Calculated properties

AuCuSn2 in Pmma; SevenNet-l3i5 (machine-learned potential); energy of formation: -0.08 eV per atom
fluorite-type SiO2 in Fm-3m, at 8 GPa; PET-MAD-S 1.6+D3(BJ) (machine-learned potential); enthalpy relative to the Pa-3 structure: 838.2 meV/atom
alpha-Li$_{3}$N, biaxial ε$_{∥}$ = -0.5%, (0001) plane; PET-OMAD-S+D3(BJ) (machine-learned potential) (remark: without LO-TO splitting); top optical phonon: 756 cm⁻¹
SnS, atomically thin sheet; PET-OMAD-S (machine-learned potential); energy of formation: -0.41 eV per atom
AlGaInN$_{3}$ in Cmc2$_{1}$, no. 36, biaxial ε$_{∥}$ = +1.5%, (010) plane; DFT-PBEsol; lattice constant a: 3.306 Å; lattice constant b: 16.89 Å; lattice constant c: 5.387 Å; density: 5.599 g/cm³; mean distance to the nearest neighbour: 1.947 Å; shortest distance from In to its first shell of neighbours: 2.122 Å
Sn$_{3}$SiGe$_{4}$ in P3m1, no. 156, (11$\bar{2}$0)-plane biaxial strain: -3.6%, cell clamped out of plane; optB88-vdW; energy relative to the unstrained cell: 29.43 meV/atom; mean in-plane stress, positive in tension: -4.968 GPa
As$_{2}$Se$_{3}$ in C2/m, no. 12; PBE+D3(BJ); calculated band gap: 0.53 eV [observed: As2Se3 (amorphous): optical gap = 1.76 eV (298 K, Tauc gap)]
PbC$_{3}$O$_{8}$ in Cmmm, no. 65; DFT-PBE (remark: without LO-TO splitting); top optical phonon: 1262 cm⁻¹
δ-TiN, +3% [001] uniaxial strain, lateral dimensions fixed; DFT-PBEsol; density of states within about 0.2 eV of the Fermi level: 0.423 states/eV per atom; mean Fermi velocity: 7.012 10⁵ m/s; energy relative to the unstrained cell: 13.85 meV/atom; uniaxial stress, positive in tension: 15.85 GPa
SnSi$_{7}$C$_{8}$ in P3m1, no. 156; DFT-PBEsol; lowest optical phonon at the zone centre (negative if imaginary): 76.50 cm⁻¹; mean electronic relative permittivity: 7.539; long-wavelength refractive index (mean over directions): 2.746; birefringence (extraordinary less ordinary index): 0.089
Sc2InN3 in P-3m1, at 1.5 GPa; MS2; calculated band gap: 1.34 eV
NbTaP$_{2}$ in P3m1, no. 156; DFT-PBE; density: 8.429 g/cm³; mean distance to the nearest neighbour: 2.490 Å; lattice constant a: 3.596 Å; lattice constant c: 17.72 Å; mean distance from the P site to its 6 nearest neighbours: 2.552 Å
SnHfPb$_{2}$O$_{6}$ in Pmm2, no. 25; hybrid DFT (HSE06); calculated band gap: 3.47 eV
AgZr$_{2}$ in I4/mmm, no. 139, uniaxial strain ∥ [100]: +1%; MACE-MPA-0 (machine-learned potential); volume: 21.5 Å³ per atom [observed: unstrained AgZr2 (I4/mmm): volume = 21.08 Å³/atom (diffraction)]
ZrNbNi2 in Pm; DFT-PBEsol; volume: 15.1 Å³ per atom
zinc-blende SiGe in F$\bar{4}$3m, no. 216, biaxial ε$_{∥}$ = -1.6%, (110) plane; PET-MAD-S 1.6 (machine-learned potential); energy relative to the unstrained cell: 5.918 meV/atom; mean in-plane stress, positive in tension: -2.775 GPa
R-phase FeBiO$_{3}$, biaxial ε$_{∥}$ = -4.5%, (0001) plane; DFT-PBE (remark: not the ground state); net moment: 0.65 μB per atom [observed: FeBiO3 (perovskite): saturation moment per atom = 0.01 μB (in a saturating field, 5 K, weak ferromagnetism of canted antiferromagnet, epitaxial film, SQUID magnetometry)]
GaIn$_{2}$P$_{3}$ in Imm2, no. 44, uniaxial strain ∥ [010]: +0.8%; DFT-PBEsol; longest distance from In to its first shell of neighbours: 2.550 Å; mean transverse strain: -0.212 %
NiCoGeSi in Pmm2, no. 25; WC; density of states within about 0.2 eV of the Fermi level: 0.524 states/eV per atom; mean Fermi velocity: 3.266 10⁵ m/s
InBiSe in P3m1; PBE+D3 (remark: doubtful: it includes the strain energy of another functional's geometry); energy of formation: -0.17 eV per atom
Ga$_{4}$N$_{3}$As in P3m1, no. 156, +3% [1$\bar{1}$00] uniaxial strain, lateral dimensions fixed; DFT (LDA); mean distance to the nearest neighbour: 2.003 Å; shortest distance from As to its first shell of neighbours: 2.303 Å; longest distance from As to its first shell of neighbours: 2.489 Å
NiFe$_{2}$Mn in Pmmm, no. 47; DFT-PBE (remark: doubtful); density of states within about 0.2 eV of the Fermi level: 0.926 states/eV per atom; mean Fermi velocity: 2.942 10⁵ m/s; spin polarisation near the Fermi level: -14.73 %; largest spin moment on one atom: 2.181 μB
NbScO$_{4}$ in P$\bar{4}$m2, no. 115; GW (G₀W₀@PBE); calculated band gap: 3.02 eV [observed: NbScO4 (monoclinic wolframite-type, P2/c): band gap = 4.8 eV (powder, UV-vis diffuse reflectance)]
Hf4ZrTa5Si6 in P3, +1.2% biaxial strain in the (0001) plane; PET-OMat-S (machine-learned potential); energy relative to the unstrained cell: 5.416 meV/atom; mean in-plane stress, positive in tension: 4.049 GPa